NiCrAs in P-62m, hexagonal by revPBE -> electronic DOS in a window of about ±0.2 eV centered on the Fermi energy 0.356 states/eV per atom, DOS spin polarization near EF 12.50 %, max. atomic spin moment ms 3.389 μB; vs observed: ordered moment = 1.25 μB (powder, for Cr, neutron diffraction)
SnKCsCl6 in F-43m, cubic, uniaxial strain ∥ [001]: -0.8% by HSE06@PBE -> calculated direct band gap 3.834 eV